Mn2CoAuP2 (space group Pmn21) was studied in PBE, where its density of electronic states g(E) within roughly 0.4 eV on either side of the Fermi level equals 0.682 states/eV per atom, its spin polarization near the Fermi level equals -7.28 % and its max. atomic spin moment m_s equals 3.489 μB.
Within PBE, NbSiC2 (space group P3m1) is found to have a formation energy of 0.0 eV per atom.
Within PW91, SrTiSi2 (space group Pmc21) (remark: doubtful: it includes the strain energy of another functional's geometry) is found to have a formation energy of -0.3 eV per atom.
In the lab, BaAg2S2 (P-3m1) shows a volume of 23.97 Å³/atom (diffraction). Within PBE, BaAg2S2 (space group P-3m1) is found to have an atomic volume of 25 Å³ per atom.
Within PBEsol, TlGaSTe (space group Fmmm) is found to have a formation energy of 0.0 eV per atom.
WZrSe2Te2 (space group P3m1) was studied in rev-vdW-DF2, where its atomic volume equals 25 Å³ per atom.
NaSrP (space group P-62m) ((0001) in-plane biaxial strain of +0.5%) was studied in PET-MAD-S 1.6 (machine-learned potential), where its atomic volume equals 25 Å³ per atom.
Within PBEsol, ZrRuAs (space group P-62m) is found to have an atomic volume of 16 Å³ per atom.
Within r2SCAN, Zr3Ge3N8 (space group R3) ((0001) in-plane biaxial strain of +1%) (remark: doubtful) is found to have a harmonic average of the effective mass of holes over crystal directions of 2.460 m_e.
In the lab, AgAlSe2 (I-42d) at ambient pressure shows a volume of 23.83 Å³/atom (diffraction). chalcopyrite AgAlSe2 (space group I-42d) (at 6 GPa) was studied in PBE, where its atomic volume equals 23 Å³ per atom.
Within MACE-MPA-0+D3(BJ) (machine-learned potential), CuSO3 (space group P21/m) (remark: without LO-TO splitting) is found to have a highest-frequency Γ mode without LO–TO splitting of 920 cm^-1.
PtNiGe (space group I-4m2) was studied in PET-OMat-S (machine-learned potential), where its wavenumber of the lowest-lying optical phonon at the Brillouin zone centre (negative if imaginary) equals 126.0 cm^-1.